With SevenNet-0 (machine-learned potential), we obtain for Au2ScGaO4 (P-3m1) a bulk elastic modulus of 145 GPa.
Calculations on NbFe6Ge6 (P6/mmm) (no spin) with PBE yield a relative energy vs. the run started from ferromagnetic order of 184.0 meV per Fe atom.
With PBEsol, we obtain for Al₅B₃N₈ (Pm, No. 6) a static εr of 11.6.
With PBE, we obtain for MgW (Cmmm) (-1.5% biaxial strain in the (001) plane) a D(E) averaged from about 0.2 eV below to about 0.2 eV above EF of 0.547 states/eV per atom, an average vF of 5.359 10⁵ m/s, a strain-induced change in total energy of 9.686 meV per atom and an avg. in-plane stress (+ = tension) of -6.237 GPa.
With PET-MAD-S 1.6 (machine-learned potential), we obtain for AgW₃ (P2/m, No. 10) an average volume per atom of 16.2 Å^3/atom.
With PET-OMat-S (machine-learned potential), we obtain for CoNiSi₄ (P4/mmm, No. 123) (uniaxially strained by +2% along [001], zero transverse strain) a strain-induced change in total energy of 2.951 meV per atom and a uniaxial tensile stress (negative in compression) of 3.552 GPa.
With PBE, we obtain for A15 IrTi₃ (uniaxial [111] strain of -2.4%) a lowest zone-center optical phonon frequency (negative if imaginary) of 116.7 1/cm.
With AM05, we obtain for IK₃Mo₂O₇ (P6₃/mmc, No. 194) (remark: doubtful) a CBM effective mass of 3.84 m_e.
Calculations on TaOS (Pmn21) with PBEsol yield a longest S bond length in the first coordination shell of 2.567 Å.
With PBEsol, we obtain for P₂ScTa (P-3m1, No. 164) a heat of formation of -1.13 eV per atom.
Calculations on BaCdH₂Sn (P3m1, No. 156) with PBEsol yield a heat of formation of -0.43 eV per atom.
With PBEsol, we obtain for BaHf₂O₆Sn (Pmm2, No. 25) a G_Hill of 74.17 GPa, a polycrystalline Young's modulus (Hill) of 191.7 GPa, a Poisson's ratio (Hill) of 0.292, a polycrystalline longitudinal sound velocity of 5.511 km/s and an aggregate shear-wave velocity VS of 2.985 km/s.
Calculations on distorted inverse spinel CuLiO₄V with HSE06 yield a magnetic moment per atom of 0.14 μ_B/atom. Experimentally, it has a saturation moment per atom of 0.1643 μB (single crystal, in a saturating field, along c, 1.3 K, pulsed-field magnetisation).
With GFN1-xTB (tight binding), we obtain for PbSi5N8 (Pm) (remark: doubtful) a CBM effective mass of 1.61 m_e.
Calculations on AlLiZn (P4mm, No. 99) with PBE yield a heat of formation of -0.01 eV per atom.
Calculations on Li2NbBiO6 (R-3) (+4.5% biaxial strain in the (0001) plane) with SevenNet-0 (machine-learned potential) yield a strain-induced change in total energy of 20.05 meV per atom and an avg. in-plane stress (+ = tension) of 5.446 GPa.
Calculations on brownmillerite Sr2In2O5 (Ima2) (+1.6% uniaxial strain along [100]) with MACE-MPA-0 (machine-learned potential) yield an average volume per atom of 16.3 Å^3/atom. Experiment gives unstrained Sr2In2O5 (Ima2) a volume of 15.46 Å³/atom (diffraction).
With PBEsol, we obtain for CuIn₂Sn₂ (C2/c, No. 15) (uniaxial [010] strain of -3%) a D(E) averaged from about 0.2 eV below to about 0.2 eV above EF of 0.406 states/eV per atom and a strain-induced change in total energy of 5.997 meV per atom.
Calculations on Al₄As₇In₄Sb (Pm, No. 6) (biaxial ε∥ = -0.5%, (001) plane) with PBE yield an average volume per atom of 27.0 Å^3/atom.
With LDA, we obtain for Al₃AsP₂ (Imm2, No. 44) a computed bandgap energy of 1.32 eV.
With PBEsol, we obtain for ZnCdSn2O6 (R3) a CBM effective mass of 0.17 m_e.
Calculations on Al₃Sb (I4/mmm, No. 139) with PBEsol yield a mass density of 4.349 g/cm³, an average nearest-neighbor distance of 2.927 Å, a length of lattice vector a of 4.139 Å, a c-axis length of 9.034 Å and a mean bond length between the Sb site and its 12 nearest neighbours of 3.018 Å.
Calculations on wurtzite AlN (uniaxial [11-20] strain of +1%) with PBE yield a computed direct band gap of 3.983 eV. Measurements on unstrained AlN (P63mc) find a band gap of 6.0 eV (direct).
Calculations on GeO₈Si₃ (Cmmm, No. 65) (biaxial ε∥ = +1.6%, (001) plane) with r2SCAN+rVV10 yield a CBM effective mass of 0.43 m_e.
Calculations on Al₂CaHfO₆ (P4/mmm, No. 123) with PBEsol yield a CBM effective mass of 0.55 m_e.
Calculations on cubic F₆Mo with rev-vdW-DF2 yield a computed bandgap energy of 4.14 eV.
With SevenNet-0 (machine-learned potential), we obtain for Cd₄MgS₃Se₂ (Cm, No. 8) a heat of formation of -0.65 eV per atom.
With LDA, we obtain for TaNiGe2Si2 (F222) a heat of formation of -0.04 eV per atom.
With Stillinger-Weber (force field), we obtain for Zn4S2SeTe (P3m1) (P3m1 order with 10% unlike pairs) an average volume per atom of 22.9 Å^3/atom.
Calculations on CuAu-ordered GaInP₂ with PBE+D3(BJ) yield an average volume per atom of 22.9 Å^3/atom.
With MACE-MPA-0 (machine-learned potential), we obtain for Al₃CoCuNi (Pm, No. 6) (biaxial ε∥ = -0.75%, (010) plane) an average volume per atom of 12.1 Å^3/atom.
With r2SCAN, we obtain for Al₂As₂InP (I-4m2, No. 119) a hole effective mass (harmonic mean over directions) of 0.245 m_e.